Computed values

TlNbTeO6 (space group Ima2) by Boltzmann equation in the hybrid HSE06 => mean width of the phonons, as a share of their frequency, in HSE06 at 300 K 14.7 %
zinc titanium fluoride (ZnTiF₆) (space group R3̄) by r²SCAN => density 3.65 g/cm³, energy above competing phases -49 meV/atom, cohesive energy 4.71 eV/atom
B20 PdAl by r²SCAN => volume 14.4 Å³/atom
ScAsS (space group Pnma), temperature: 300 by r2SCAN+rVV10 => share of the heat-carrying phonons' scattering that is by four-phonon collisions at 300 K by the Boltzmann equation in r2SCAN 12.6 %, free path beyond which half of the heat is carried at 300 K by the Boltzmann equation in r2SCAN 16.6 nm
Mg3Nb2O8 (space group Cmce) by r²SCAN => net moment 0.00 μB/atom
In₅P₃Te₃ (space group Pmm2) by r²SCAN => bulk modulus 43 GPa
manganese scandium selenide (MnSc₄Se₇) (space group Cm) by r²SCAN => volume 22.0 Å³/atom
BaPt2 (space group Fd-3m) by r²SCAN => root-mean-square Fermi velocity 4.65 10⁵ m/s, plasma frequency along a 3.40 eV, plasma frequency along b 3.40 eV, plasma frequency along c 3.40 eV
intermetallic Sr₄GaSn₃ (space group Pmm2) by r2SCAN+rVV10, from the Fermi surface => mean plasma frequency 2.10 eV
lithium barium iodide (Li₂BaI₄) (space group I4̄2d) by HSE06 (remark: with a line 84% as strong at 289 cm⁻¹) => frequency of the strongest infrared line in HSE06 204 cm⁻¹
tantalum tungsten carbide (TaW₂C₂) (space group R3̄m) by Ziman's formula (on r2SCAN's electron-phonon coupling, with PBEsol's spin-orbit correction) => rise of the phonon-limited resistivity with temperature at 300 K in r2SCAN, with any correction for spin-orbit coupling 0.379 % per K
yttrium boride (YB₁₂) (space group Fm3̄m) by r2SCAN, at 300 K with vibrations => volume at 300 K with vibrations by r2SCAN 8.19 Å³ per atom; vs expt.: volume 8.11 Å³/atom (diffraction)